{"compound": "TaTiGe", "space_group": "#189", "method": "PBEsol", "c44 [GPa]": 110.6, "Poisson's ratio νH in the Hill approximation": 0.292, "speed of sound (longitudinal, polycrystalline) [km s⁻¹]": 5.352, "transverse sound velocity vt of the polycrystalline aggregate [km s⁻¹]": 2.899, "Debye temperature derived from elastic moduli [K]": 382.5}
{"compound": "Fr₄AuBr₃", "space_group": "#65", "method": "r²SCAN+SOC", "formation energy [eV atom⁻¹]": -1.58}
{"compound": "Sn₆SiO₈", "space_group": "#216", "method": "PBEsol", "static relative permittivity": 14.2}
{"compound": "Ta2GaB", "space_group": "R3m", "method": "TM", "formation energy [eV atom⁻¹]": -0.52}
{"compound": "Ag₂CdGeTe₂Se₂", "space_group": "#5", "method": "r2SCAN", "frequency of the highest optical mode at Γ in the computed cell [cm⁻¹]": 253.2, "excess enthalpy over a mechanical mixture of I4̄2m Ag₂CdGeTe₄ and I4̄2m Ag₂CdGeSe₄ [meV per atom]": 5.686}
{"compound": "AgPtPd₂", "space_group": "#123", "method": "EAM (force field)", "c44 [GPa]": 76.99, "Poisson's ratio νH in the Hill approximation": 0.366, "speed of sound (longitudinal, polycrystalline) [km s⁻¹]": 4.222, "transverse sound velocity vt of the polycrystalline aggregate [km s⁻¹]": 1.938, "Debye temperature derived from elastic moduli [K]": 263.6}
{"compound": "Ag₂InGaSe₂Te₂", "space_group": "#5", "system": "ε_biax = +1% in the (001) plane", "method": "HSE06", "calculated direct band gap [eV]": 1.087, "strain energy per atom [meV per atom]": 1.356, "average in-plane stress (σxx + σyy)/2 (tensile > 0) [GPa]": 0.732}
{"compound": "Rb₄IrO₄", "space_group": "#12", "method": "r2SCAN", "maximum spin magnetic moment on a single atom [Bohr magnetons]": 1.361}
{"compound": "TaNi5", "space_group": "P-62m", "method": "WC", "DOS near EF (about ±0.2 eV) [states/eV per atom]": 0.785}
{"compound": "chromium dinitride", "space_group": "#194", "method": "PBEsol", "remark": "without LO-TO splitting", "highest Γ-point phonon frequency [cm⁻¹]": 1216}
{"compound": "LaPt₂Al₂B", "space_group": "#123", "method": "LDA", "formation energy [eV atom⁻¹]": -0.68}
{"compound": "Ag₃SO₄F", "space_group": "#215", "method": "HSE06", "calculated bandgap [eV]": 2.62}
{"compound": "Ca2In2Se5", "space_group": "P-3m1", "method": "r²SCAN+D3(BJ)", "volume per atom [Å^3/atom]": 28.4}
{"compound": "TiNbTa₄C₆", "space_group": "#12", "method": "optB88-vdW", "volume per atom [Å^3/atom]": 11.0}
{"compound": "h-BN", "space_group": "P63/mmc", "method": "QSGW", "remark": "doubtful: the step to a band edge, which was taken from another method's bands, may not hold here", "calculated direct band gap [eV]": 7.355, "observed": "BN (hexagonal (layered), P63/mmc): smallest direct gap 6.42 eV (film, 300 K, photocurrent excitation spectroscopy)"}
{"compound": "Ba2GeTe4", "space_group": "P21/m", "method": "r2SCAN", "hole conductivity effective mass (directional harmonic mean) [m_e]": 0.359}